Computed values

crystal & space group & functional & volume [Å³ per atom] & observed \\
\hline
As8 Ca3 Ga4 Sr3 & C2, no. 5 & HISS & 26 & - \\
Au1 Bi1 Ca1 & F$\bar{4}$3m, no. 216 & HSE06 & 27 & volume = 26.80 Å³/atom (diffraction) \\
Al1 C2 Cs1 O6 & R$\bar{3}$, no. 148 & PET-OMat-S (machine-learned potential) & 14 & - \\
Mg1 Pb4 S3 Se2 & I4mm, no. 107 & vdW-DF3-opt1 & 26 & - \\